Simulation summary

Formula & Symmetry & Case & Method & Remark & Result & observed \\
\hline
Hf1 O6 V3 & No. 148 & biaxially strained by -1.6% in the (0001) plane & PET-MAD-S 1.6 (machine-learned potential) & - & energy relative to the unstrained structure 5.261 meV atom⁻¹; average of the two in-plane principal stresses (tension taken as positive) -4.341 GPa & - \\
Pb2FeTaO6 & Pmm2 & +1% uniaxial strain along [001] & LAK & not the ground state & largest on-site spin moment 4.156 Bohr magnetons & unstrained Pb2FeTaO6 (alloy, R3m): ordered moment 3.08 μB (for Fe, 10 K, neutron powder diffraction) \\
MgMnZn & P4/nmm & - & PET-OMat-S (machine-learned potential) & doubtful: it relaxed to a cell whose proportions differ from the given one's by over 8% & lowest zone-center optical phonon frequency (negative if imaginary) 91.31 cm⁻¹ & - \\
Mn1 S6 Y2 Zr1 & No. 146 & (10$\bar{1}$0) biaxial strain, ε$_{∥}$ = +1.6%, ε$_{⊥}$ = 0 & PBEsol & - & largest on-site spin moment 4.211 Bohr magnetons; energy relative to the unstrained structure 5.072 meV atom⁻¹; average of the two in-plane principal stresses (tension taken as positive) 2.350 GPa & - \\
Lu2 Se3 & No. 148 & - & r2SCAN & - & theoretical density 7.007 g/cm3; ⟨d$_{NN}$⟩ 2.774 Å; cell parameter a 6.971 Å; c-axis length 19.83 Å; Lu-site bond length averaged over the 6 nearest neighbours 2.812 Å & - \\
Fe1 Pt1 Ta3 & No. 67 & - & PBEsol & - & net magnetic moment μ 0.4 μB per atom & - \\
LiNi3C & Pm-3m & - & PBEsol & - & theoretical density 6.345 g/cm3; ⟨d$_{NN}$⟩ 2.008 Å; cell parameter a 3.709 Å; Ni-site bond length averaged over the 2 nearest neighbours 1.855 Å & - \\
Al2 Co1 Fe1 & No. 139 & - & LDA & - & calculated VBM–CBM gap 0.0 eV & - \\
Co1 Cu1 La1 P2 & No. 119 & - & PET-OMat-S (machine-learned potential) & - & lowest zone-center optical phonon frequency (negative if imaginary) 107.9 cm⁻¹ & - \\
C2 Cd1 Zr3 & No. 194 & - & HSE06 & doubtful: it includes the strain energy of another functional's geometry & formation energy per atom -0.8 eV per atom & - \\
Cu1 In1 O1 & No. 11 & - & r2SCAN & - & V/N 17 Å³/atom & - \\
Ac2 O3 & No. 164 & - & HSEsol & - & calculated VBM–CBM gap 4.8 eV & - \\
CaScAgTe3 & Cmcm & - & PET-OMAD-S (machine-learned potential) & - & G$_{VRH}$ 13.41 GPa; Hill-averaged Young's modulus 36.37 GPa; Poisson's ratio (Voigt–Reuss–Hill average) 0.356; longitudinal wave speed c$_{L}$ in a polycrystal 3.169 km s⁻¹; aggregate shear-wave velocity V$_{S}$ 1.497 km s⁻¹; Debye temperature derived from elastic moduli 167.9 K & - \\
Fe1 Ni1 Se1 & No. 164 & - & r2SCAN+D3(BJ) & - & cell parameter a 3.941 Å; c-axis length 6.946 Å; theoretical density 6.880 g/cm3; ⟨d$_{NN}$⟩ 2.412 Å & - \\
Pd8Ge2Bi & C2/m & - & r2SCAN & - & theoretical density 11.29 g/cm3; ⟨d$_{NN}$⟩ 2.513 Å; cell parameter a 14.92 Å; cell length b 3.942 Å; c-axis length 6.462 Å; β angle of the conventional unit cell 111.1 ° & - \\
Ba4 O12 Ti1 Zr3 & No. 123 & pressurized to 6 GPa & PET-MAD-S 1.6 (machine-learned potential) & - & V/N 14 Å³/atom & - \\